{"formula": "Bi2Sr3O4Te2", "sg": "R-3m", "xc": "r2SCAN+D3(BJ)", "remark": "doubtful: it includes the strain energy of another functional's geometry", "energy of formation [eV/atom]": -1.82}
{"formula": "HgPtF6", "sg": "R-3", "xc": "MACE-MPA-0 (machine-learned potential)", "remark": "without LO-TO splitting", "top optical phonon [cm-1]": 561}
{"formula": "barium manganese molybdenum oxide Ba2MnMoO6", "sg": "P4/mmm", "xc": "r2SCAN+rVV10", "density of states within about 0.2 eV of the Fermi level [states/eV per atom]": 0.221, "largest spin moment on one atom [μB]": 3.655, "expt.": "Ba2MnMoO6 (cubic rock-salt-ordered double perovskite, Fm-3m): ordered moment 4.04 μB (powder, for Mn, neutron diffraction)"}
{"formula": "lanthanum silver antimonide LaAg3Sb2", "sg": "P-3m1", "xc": "HSE", "theoretical band gap [eV]": 0.15}
{"formula": "V5Ru4Pt intermetallic", "sg": "P4/mmm", "xc": "r²SCAN", "energy of formation [eV/atom]": -0.32}
{"formula": "barium iridium zinc selenide Ba2IrZnSe6", "sg": "Fm-3m", "xc": "SOGGA11", "volume [Å³/atom]": 25.3}
{"formula": "Rh21NiPt2 intermetallic", "sg": "Immm", "xc": "GGA-PBEsol", "density of states within about 0.4 eV of the Fermi level [states/eV per atom]": 1.446, "spin polarisation near the Fermi level [%]": -0.03, "largest spin moment on one atom [μB]": 0.401}
{"formula": "ferrocene (C10H10Fe)", "sg": "P2_1/c", "case": "external pressure of 1 GPa", "xc": "r2SCAN+D3(BJ)", "lowest optical phonon at the zone centre (negative if imaginary) [cm⁻¹]": 51.47}
{"formula": "ZrNiSi3", "sg": "Cmmm", "case": "at 3 GPa", "xc": "HISS+SOC", "volume [Å³/atom]": 14.4}
{"formula": "C13H11Br2N2Sb", "sg": "Cm", "case": "under biaxial strain of +1.6% in the (001) plane, other dimensions fixed", "xc": "r²SCAN", "remark": "doubtful", "hole mass (harmonic mean over directions) [m_e]": 6.299}
{"formula": "Be2Cd3Se4Te", "sg": "R3m", "xc": "PET-OMat-S (machine-learned potential)", "volume [Å³/atom]": 25.8}
{"formula": "In4AgCuAu2Te8", "sg": "Amm2", "case": "biaxial ε_∥ = +1%, (001) plane", "xc": "GGA-PBEsol", "energy relative to the unstrained cell [meV/atom]": 0.773, "mean in-plane stress, positive in tension [GPa]": 0.411}
{"formula": "gold gallium sulfide AuGaS2", "sg": "I-42d", "xc": "GGA-PBEsol", "remark": "doubtful: two programs disagree under PBEsol", "refractive index at 589 nm": 3.308, "extinction coefficient at 589 nm": 1.235, "extinction coefficient at 193 nm": 1.703}
{"formula": "SbSe2", "sg": "C2/m", "case": "initial symmetry C2/m", "xc": "r2SCAN+D3(BJ)", "theoretical band gap [eV]": 0.87}
{"formula": "COSe", "sg": "R3m", "case": "biaxial ε_∥ = +4.5%, (10-10) plane", "xc": "rVV10", "mean electron mass [m_e]": 1.36}
{"formula": "gamma-manganese(II) sulfide", "case": "moments aligned ↑↑↓↓", "xc": "HSE12s", "largest spin moment on one atom [μB]": 4.548, "expt.": "MnS (wurtzite, P63mc): ordered moment 5 μB (for Mn)"}
{"formula": "post-perovskite Fe2O3", "sg": "Cmcm", "case": "+2.4% biaxial strain in the (010) plane", "xc": "PBEsol+DMFT", "largest lasting moment of a d shell in the paramagnet [μB]": 4.758, "largest instantaneous moment of a d shell [μB]": 4.780}
{"formula": "Ga4In3BSb8", "sg": "P3m1", "xc": "r²SCAN", "volume [Å³/atom]": 29.9}
{"formula": "cadmium mercury telluride Cd2Hg3Te5", "sg": "R3m", "xc": "PET-MAD-S 1.6+D3(BJ) (machine-learned potential)", "shear modulus (Hill average) [GPa]": 9.19, "Young's modulus (Hill average) [GPa]": 25.65, "elastic constant C11 [GPa]": 58.75, "elastic constant C12 [GPa]": 34.16, "elastic constant C13 [GPa]": 29.39, "elastic constant C33 [GPa]": 64.70}
{"formula": "Fe4Co3Ni intermetallic", "sg": "I4/mmm", "xc": "PBEsol+DMFT", "largest lasting moment of a d shell in the paramagnet [μB]": 2.308, "largest instantaneous moment of a d shell [μB]": 2.611}
{"formula": "wurtzite magnesium telluride", "case": "shear strain of +5.4% between the [1-100] and [11-20] directions", "xc": "DFT-LDA", "mean electron mass [m_e]": 0.15}
{"formula": "yttrium zinc tin oxide Y2ZnSnO6", "sg": "C2/m", "xc": "DD-RSH-CAM", "theoretical smallest direct gap [eV]": 5.674, "median energy of the optical transitions [eV]": 11.61}
{"formula": "InGaAl8As4P6", "sg": "Pm", "case": "+1.5% biaxial strain in the (001) plane, other dimensions held", "xc": "GGA-PBEsol", "theoretical band gap [eV]": 1.36}
{"formula": "Mg3Cu4Sn intermetallic", "sg": "I4/mmm", "case": "at the lattice parameters of Mg3Cu4Al", "xc": "GGA-PBEsol", "density of states within about 0.2 eV of the Fermi level [states/eV per atom]": 0.257}
{"formula": "MoCr4In intermetallic", "sg": "F-43m", "xc": "PET-OMat-S (machine-learned potential)", "remark": "without LO-TO splitting", "top optical phonon [cm-1]": 328}
{"formula": "Hf2CrAg", "sg": "P4/mmm", "xc": "vdW-DF3-opt2", "volume [Å³/atom]": 17.8}
{"formula": "Cd2Be2SeTe3", "sg": "P3m1", "xc": "GGA-PBEsol", "energy of formation [eV/atom]": -0.29}
{"formula": "chromium rhodium germanide CrRh2Ge", "sg": "I4/mmm", "xc": "MACE-MPA-0 (machine-learned potential)", "elastic Debye temperature [K]": 390.8}
{"formula": "tantalum diselenide", "sg": "R3m", "case": "external pressure of 6 GPa", "xc": "vdW-DF3-opt2", "density of states within about 0.2 eV of the Fermi level [states/eV per atom]": 0.776, "mean Fermi velocity [10⁵ m/s]": 2.927}
{"formula": "Pd3Cd", "sg": "Pm-3m", "xc": "HSE", "remark": "doubtful", "mean Fermi velocity [10⁵ m/s]": 6.039}
{"formula": "AuPF6", "sg": "F-43m", "xc": "SevenNet-0 (machine-learned potential)", "volume [Å³/atom]": 14.7}
{"formula": "MgZn3Se3Te", "sg": "Amm2", "xc": "BLYP", "volume [Å³/atom]": 27.6}